DFT results

Mn$_2$RhB$_2$ [Cmmm]
functional: vdW-DF-cx
remark: doubtful: it includes the strain energy of another functional's geometry
heat of formation: -0.35 eV per atom

Zr2VB4 [Immm]
functional: DFT (LDA)
average volume per atom: 10.5 Å^3/atom

Cs$_2$AlVTe$_4$ [C2]
functional: DFT (LDA)
magnetic moment per atom: 0.25 μB per atom

ordered Cs$_{0.5}$Rb$_{0.5}$AlS$_2$ [C2], uniaxially strained by -1% along [010]
functional: DFT-r2SCAN
remark: without LO-TO splitting
highest phonon wavenumber at q = 0 (without LO–TO splitting): 528 cm-1

Li$_4$CuSi [P4/mmm]
functional: DFT-r2SCAN
c-axis resistivity–mean free path product: 70.54 10⁻¹⁶ Ω m²

Ag2InBiCl6 [R3]
functional: DD-RSH-CAM
theoretical min. direct gap: 4.585 eV

chalcopyrite silver indium sulfide [I$\bar{4}$2d], uniaxially strained by -1% along [100]
functional: DFT-HSE06
average volume per atom: 24.8 Å^3/atom
observed: unstrained AgInS2 (I-42d): volume = 24.16 Å³/atom (diffraction)

SrZnS2O8 [P-3m1]
functional: DFT-PBEsol
average volume per atom: 13.2 Å^3/atom

Th$_2$N$_2$ClF [R3m]
functional: DFT-PBEsol
total (electronic + ionic) dielectric constant: 15.2

cubic manganese hexafluorozirconate
functional: DD-r2SCANH
theoretical band gap E$_g$: 9.63 eV

Pb3Sn2HgTe6 [C2/m]
functional: DFT-PBEsol
average volume per atom: 31.5 Å^3/atom

MgZrIrIn [F$\bar{4}$3m]
functional: DFT-HSE06
theoretical band gap E$_g$: 1.13 eV

RbBrF$_2$ [P6$_3$/mmc]
functional: PBE0-1/3+SOC
theoretical band gap E$_g$: 6.08 eV

CaZrRhAl [F$\bar{4}$3m]
functional: DFT-PBEsol
lowest zone-centre optic mode frequency (negative when imaginary): 149.3 cm-1

CdGa$_4$P$_4$Se [R3m], uniaxially strained by -0.5% along [0001]
functional: DFT-PBEsol
remark: doubtful
mean high-frequency relative permittivity: 10.37
n$_∞$ (orientational average): 3.220

ordered In$_{0.25}$Al$_{0.75}$As [Pmm2]
functional: DFT-r2SCAN
lowest zone-centre optic mode frequency (negative when imaginary): 64.84 cm-1

HgTeSeS [C2/m]
functional: rVV10
remark: doubtful: the gap is so narrow that the bands may be inverted
electron effective mass: 0.35 m0

Rb$_2$K$_2$BeAsP [R3m]
functional: DFT (LDA)
hole effective mass (harmonic mean over directions): 1.493 m0
ω$_{max}$(Γ) of the simulation cell: 843.8 cm-1
energy of mixing ΔE$_{mix}$ (reference states: Rb$_2$K$_2$BeAs$_2$ and Rb$_2$K$_2$BeP$_2$, both in space group R$\bar{3}$m): 0.475 meV atom⁻¹

bromine pentafluoride (BrF$_5$) [Cmc2$_1$]
functional: r2SCAN+D3(BJ)
distance from F to its farthest first-shell neighbor: 1.828 Å

aluminum phosphate (AlPO$_4$) [P2$_1$], -2.4% (001) biaxial strain
functional: SOGGA
theoretical min. direct gap: 5.608 eV

MgTi$_2$Au$_3$ [P4/mmm]
functional: r2SCAN+rVV10
heat of formation: -0.48 eV per atom

AlGeO3 [P-31m]
functional: GW (G0W0@r2SCAN)
theoretical min. direct gap: 6.211 eV

InBN$_2$ [P$\bar{4}$m2], pressurized to 1.5 GPa
functional: DFT-PBEsol
theoretical min. direct gap: 0.822 eV

Sc$_4$HfTaCo$_6$ [I4/mmm]
functional: DFT-r2SCAN
remark: without LO-TO splitting
highest phonon wavenumber at q = 0 (without LO–TO splitting): 287 cm-1

Sc$_4$Al$_3$N$_7$ [R3m]
functional: DFT-PBEsol
average volume per atom: 9.9 Å^3/atom

Nb3Au [Pm-3n], +1% biaxial strain in the (110) plane
functional: DFT-r2SCAN
remark: without LO-TO splitting
highest phonon wavenumber at q = 0 (without LO–TO splitting): 214 cm-1

YOs [P6$_3$/mmc]
functional: optB88-vdW
heat of formation: -0.32 eV per atom

Zr$_2$Co$_2$BiSb [P$\bar{4}$m2], superlattice with a 2 + 2 repeat
functional: DFT-r2SCAN
isotropic average of the lattice thermal conductivity tensor at 300 K: 14.37 W/mK
κ$_L$ (⊥ c, 300 K): 16.29 W/mK
lattice thermal conductivity parallel to c (300 K): 10.53 W/mK
isotopically pure lattice thermal conductivity κ$_{pure}$ at 300 K, averaged over x, y and z: 14.72 W/mK

PtBiTe [Pmn2$_1$]
functional: MACE-MPA-0 (machine-learned potential)
lowest zone-centre optic mode frequency (negative when imaginary): 43.94 cm-1

ordered Sc$_{0.25}$Al$_{0.75}$N [Amm2]
functional: DFT-HSE06
theoretical min. direct gap: 4.393 eV

Ba2TeH2 [P-3m1], at 8 GPa
functional: DFT-PBEsol
average volume per atom: 23.9 Å^3/atom

SiSSe [C2/m], -4.5% biaxial strain in the (001) plane
functional: HSE06+D3
lowest zone-centre optic mode frequency (negative when imaginary): 53.46 cm-1